{"formula": "tetragonal CuIn3Sb2Te2", "sg": "P-4m2", "xc": "r²SCAN+rVV10", "cell volume per atom [Å^3/atom]": 32.3}
{"formula": "rock-salt SrO", "sg": "Fm-3m", "experimental value": "volume = 17.01 Å³/atom (diffraction)", "xc": "HSE06", "cell volume per atom [Å^3/atom]": 17.1}
{"formula": "orthorhombic Rb2WSe4", "sg": "Pnma", "case": "(102) facet", "xc": "r²SCAN+rVV10", "surface energy γ [J/m2]": 0.24}
{"formula": "orthorhombic La2IrCu3", "sg": "Fmmm", "xc": "r2SCAN", "net spin moment [μB/atom]": 0.00}